1. Hf5Mn4Co (P4/mmm): PBEsol crystal density 12.82 g/cm³, mean NN distance 2.691 Å, lattice constant a 3.121 Å, lattice parameter c 15.57 Å, average first-shell bond length around the Mn site 2.814 Å
2. ruthenium(III) iodide (C2/m): r2SCAN+rVV10 lattice constant a 6.838 Å, b 11.85 Å, lattice parameter c 6.815 Å, crystal density 6.127 g/cm³, mean NN distance 2.676 Å, conventional-cell β 108.9 deg; vs expt.: RuI3 (hexagonal, P63/mcm): density 6 g/cm³ (298 K)
3. Y3TlC (Pm-3m), on the lattice of Sc3TlC: PET-OMat-S (machine-learned potential) polycrystalline longitudinal sound velocity 5.938 km/s, vt (polycrystal) 3.406 km/s, Debye temperature (elastic) 422.8 K
4. TiV3C3 (R3m), biaxially strained by +1.5% in the (0001) plane: CHGNet 0.3.0 (machine-learned potential) cell volume per atom 10 Å³/atom
5. strontium orthostannate (P42/ncm), uniaxial [001] strain of -1%: rigid-ion Morse (force field) cell volume per atom 15 Å³/atom
6. BaCu2Sn2 (P4/nmm): LDA (remark: doubtful) N(E) within ~0.2 eV of EF 0.560 states/eV per atom
7. BaInAlF6 (P312): r²SCAN heat of formation -3.4 eV per atom
8. indium oxide (Cmc21), biaxially strained by +3% in the (001) plane: PBEsol strain energy per atom 10.77 meV per atom, ⟨σ∥⟩ (tension positive) 2.933 GPa
9. chalcopyrite lithium gallium selenide: PBEsol cell volume per atom 23 Å³/atom; vs expt.: LiGaSe2 (Pna21): volume 22.98 Å³/atom (diffraction)
10. In2CS (P-4m2): HISS calculated Eg 1.5 eV
11. ordered TiSe0.25Te1.75 (Pm): r2SCAN+rVV10 mean bond length between the Ti site and its 6 nearest neighbours 2.766 Å
12. MgBeSnPbP4 (Ama2): r²SCAN crystal density 4.372 g/cm³, mean NN distance 2.325 Å, lattice constant a 7.957 Å, b 7.956 Å, lattice parameter c 11.60 Å
13. Sc2PAs (P63/mmc): HSE06 heat of formation -1.6 eV per atom
14. Ba2RhPdSn4 (Amm2), biaxially strained by +1.5% in the (100) plane: r²SCAN maximum first-shell Pd–neighbour separation r_max 2.787 Å, strain along the (100) plane normal -1.586 %
15. Ti2ZrMoS8 (P2/m), uniaxial [100] strain of -0.75%: rVV10 cell volume per atom 20 Å³/atom
16. TlLaIn2Cl6 (R3): r²SCAN (remark: doubtful: it relaxed to a cell whose proportions differ from the given one's by over 8%; without LO-TO splitting) maximum zone-center phonon frequency (no LO-TO splitting) 246 cm^-1
17. SrMg2P2O8 (R3m): PBE0 calculated Eg 6.1 eV
18. ordered VMn2Ge0.5Si0.5 (I4mm): PBEsol N(E) within ~0.4 eV of EF 0.861 states/eV per atom, spin polarization near EF -34.27 %, Hill-averaged shear modulus GH 113.8 GPa, modulus of elasticity (Hill average) 294.8 GPa, Γ-point frequency of the computational cell's topmost phonon branch 361.8 cm^-1, maximum atom-resolved spin moment 0.555 μ_B
19. Lu3ScSb4 (Pm-3m), uniaxial [111] strain of +3%: HSE06 calculated Eg 0.0 eV
20. hexagonal strontium nickelate, uniaxial [1-100] strain of -3%: PBEsol strain energy per atom 5.593 meV per atom, uniaxial stress (tension positive) -5.188 GPa
21. Fe3Co3Ni2 (Fmmm), constrained to the Fe3Co3Pd2 lattice: r²SCAN (remark: doubtful: it relaxed to a cell whose proportions differ from the given one's by over 8%) net magnetic moment μ 2.0 μ_B/atom
22. Ti2AuAg (Pmm2): SCAN+rVV10 (remark: doubtful: it includes the strain energy of another functional's geometry) heat of formation -0.4 eV per atom
23. NdNiAl2 (Cmcm), uniaxial [001] strain of -2%: PBEsol maximum first-shell Al–neighbour separation r_max 2.786 Å
24. α′-Ag3In, uniaxial [110] strain of +1.2%: HSE06 N(E) within ~0.2 eV of EF 0.243 states/eV per atom, mean Fermi speed 14.71 10⁵ m/s